First-principles data

| Formula | Symmetry | System | Functional | Cell volume per atom [Å^3/atom] | experiment |
|---|---|---|---|---|---|
| Sn$_4$Cu$_2$AuPd | P2/m, monoclinic | 1 + 1 superlattice | PET-MAD-S 1.6 (machine-learned potential) | 20.2 | - |
| Ga$_4$SbPAs$_2$ | Pc, monoclinic | 2 + 2 superlattice | PET-OMat-S (machine-learned potential) | 24.4 | - |
| CuPt-ordered Ga$_2$PAs | - | - | PBEsol | 21.3 | - |
| HCdOCl | P6$_3$mc, hexagonal | - | SevenNet-l3i5 (machine-learned potential) | 16.0 | volume = 14.87 Å³/atom (diffraction) |
| HfScN2 | P4/mmm | 1 + 1 superlattice | PET-OMat-S (machine-learned potential) | 11.5 | - |
| Ni3SeS | P3 | 3 + 3 superlattice | PBEsol | 13.7 | - |
| MnP-type PdGe | Pnma, orthorhombic | - | PET-OMAD-S (machine-learned potential) | 15.8 | volume = 15.75 Å³/atom (diffraction) |
| VS2 | I-42d | - | MACE-MPA-0 (machine-learned potential) | 24.6 | - |
| SnGe$_3$TeSe$_2$S | Pm, monoclinic | 3 + 3 superlattice | rev-vdW-DF2 | 25.1 | - |
| TaWMo | Fmm2 | - | LDA | 15.9 | - |
| GaAlSb$_2$ | P3m1, trigonal | 1 + 1 superlattice | PBEsol | 28.9 | - |
| orthorhombic NbKO$_3$ | - | - | PET-MAD-S 1.6 (machine-learned potential) | 13.1 | volume = 12.94 Å³/atom (diffraction) |